Calculated properties

When Bi1 Sb1 Se3 [R3m, #160] is calculated with PBEsol+D3(BJ), the lowest ω_opt(Γ) (< 0 if imaginary) is 56.10 cm-1. We ran DFT (PBE) on a (010)-oriented surface of Fe1 Hf1 Si1 [Pnma, #62] (5.9 Å film) (remark: doubtful) and found that its WF is 4.2 eV. We ran DFT (PBE) on a (111)-oriented surface of bcc indium (8.8 Å film) and found that its calculated electronic band gap is 0.0 eV. Experimentally, bulk In (I4/mmm) has a band gap of 0 eV (a metal, no gap). When a (010)-oriented surface of C3 Hf2 Ti1 [Cmmm, #65] (13.5 Å film) is calculated with PET-OMat-S (machine-learned potential), the specific surface energy is 1.7 J m⁻². We ran DFT (PBE) on the point defect V(Te)^{×} (next to 1 S) in a sheet of ordered HfTe1.5S1.5 (32-atom cell) and found that its thickness between the outermost atoms is 6.842 Å and its maximum atomic displacement in the host lattice is 0.828 Å. We ran DFT (PBE) on Hf2S [P63/mmc] (remark: doubtful) and found that its near-Fermi-level density of states (DOS, window half-width ≈ 0.4 eV) is 0.426 states/eV per atom. We ran DFT (LDA) on the point defect C(i)^{×} in B1 indium nitride (32-atom cell, N-rich) (remark: doubtful: it includes the strain energy of another functional's geometry) and found that its ΔEf is 3.9 eV. When ordered W0.5Mo0.5S1.5Se0.5 [Cm, #8] is calculated with DFT (PBE), the calculated Eg^dir is 1.616 eV. When a (11-20)-oriented surface of As2 Be1 Ge1 [R3m, #160] (7.6 Å film) is calculated with DFT (LDA), the calculated electronic band gap is 0.2 eV. We ran AM05 on BaSrTi2O6 [Fm-3m] and found that its volume is 12 Å^3/atom. When the point defect V(Se)^{×} (site 6 of 6) in Hf1 Se6 Ti1 Zr1 [P3m1, #156] (36-atom cell) is calculated with PBE+D3(BJ) (remark: doubtful: the average over energy may be far from the value at the Fermi level itself, and can even change the other way), the near-Fermi-level density of states (DOS, window half-width ≈ 0.4 eV) is 0.326 states/eV per atom. When the (110) surface of ZrPtSi [F-43m] (4.3 Å film) is calculated with rev-vdW-DF2 (remark: doubtful: it includes the strain energy of another functional's geometry), the specific surface energy is 2.1 J m⁻². We ran MACE-MPA-0 (machine-learned potential) on Al substituting for Ge in GeSiO4 [P-421m] (1 in 4) and found that its energy of substitution is -2.5 eV. When ThB6 (thorium hexaboride) [Pm-3m, #221] is calculated with DFT (r2SCAN) (remark: doubtful: the k-mesh, or the interpolation on it, may be too coarse), the near-Fermi-level density of states (DOS, window half-width ≈ 0.4 eV) is 0.243 states/eV per atom. We ran DFT (PBE) on the (100) surface of SnSi2Ge3 [I-4m2] (6.1 Å film, hydrogen-capped) and found that its centre-to-centre vertical distance between the film's highest and lowest atoms other than hydrogen is 4.174 Å and its smallest separation between two non-hydrogen atoms is 2.406 Å. We ran DFT (LDA) on NbW3C4 [Pm-3m] and found that its enthalpy of formation is 0.0 eV atom⁻¹. When the (100) surface of Ag2AlGaAs2I2 [C2] (12.3 Å film) is calculated with HSE06@PBE, the calculated electronic band gap is 1.6 eV. We ran PBE+D3(BJ) on Sn2S3Se [P3m1] and found that its lattice constant a is 3.710 Å and its length of lattice vector c is 23.44 Å. When a (11-20)-oriented surface of rhombohedral bismuth [R-3m, #166] (11.5 Å film) is calculated with DFT (PBE), the WF is 4.2 eV. As measured, Bi (R-3m) has a work function of 4.25 eV (photoelectric). We ran PBE+D3(BJ) on a sheet of NbSn3S8 [P-3m1] (1 layer) and found that its calculated electronic band gap is 0.0 eV. We ran hybrid DFT (HSE06) on calcite-type FeBO3 [R-3c] and found that its calculated widest gap in the density of states around EF is 3.470 eV, its calculated energy separation between the highest filled and lowest empty states is 3.470 eV and its maximum site-projected spin moment is 4.256 μB. Experimentally, it has an ordered moment of 4.7 μB (for Fe, 77 K). We ran DFT (PBE) on a (010)-oriented surface of ordered Ta0.5Nb0.5C [C2/m, #12] (4.7 Å film) and found that its calculated electronic band gap is 0.0 eV. We ran DFT (PBEsol) on a (100)-oriented surface of Ag3 Cl4 Li1 [C2/m, #12] (19.1 Å film) and found that its electron affinity χ is 4.6 eV. When a (100)-oriented surface of α-diniobium carbide [Pnma, #62] (5.4 Å film) is calculated with DFT (r2SCAN), the ⟨dNN⟩ is 2.118 Å, the film thickness measured between the outermost atomic centers is 4.036 Å and the minimum interatomic distance is 2.087 Å. When ordered GaP0.5As0.5 [C2, #5] is calculated with DFT (PBE), the lattice constant a is 5.623 Å, the unit-cell edge length b is 16.87 Å and the length of lattice vector c is 5.623 Å. When Mg1 S2 Se1 Zn2 [I-4m2, #119] is calculated with PET-OMat-S (machine-learned potential), the lowest ω_opt(Γ) (< 0 if imaginary) is 71.14 cm-1. When the point defect B(O) in Mg6 O2 Pb1 Sn1 [I4/mmm, #139] (1 in 6) is calculated with DFT (PBE), the lattice constant a is 6.313 Å, the length of lattice vector c is 8.858 Å, the mean distance between the dopant and its 6 nearest neighbours is 2.292 Å and the per-atom volume change ΔV/V0 is 3.316 %. We ran DFT (LDA) on the point defect P(Te) in ordered In0.25Ga0.75Te0.25Se0.75 [P3m1, #156] (under -0.75% of biaxial strain in the (0001) plane (on the ordered crystal's own axes), 1 in 4) (remark: doubtful) and found that its total magnetization of the cell is 0.000 μB and its maximum site-projected spin moment is 0.000 μB. When an isolated sheet of Bi1 Ge1 Sc1 Te4 is calculated with DFT (PBEsol), the lattice constant a is 4.198 Å and the thickness between the outermost atoms is 10.59 Å. When the point defect Ge(B) in chalcopyrite CuBS2 (1 in 8) is calculated with DFT (PBE) (remark: doubtful: it includes the strain energy of another functional's geometry), the energy of substitution is 1.7 eV. When ordered Cs0.75K0.25TlO [P1, #1] is calculated with DFT (r2SCAN), the mean interatomic distance between cesium and its 3 nearest neighbouring atoms is 2.978 Å. When a (110)-oriented surface of Ag1 Cu1 Ti4 [P4/mmm, #123] (6.2 Å film) is calculated with EAM (force field), the specific surface energy is 1.4 J m⁻².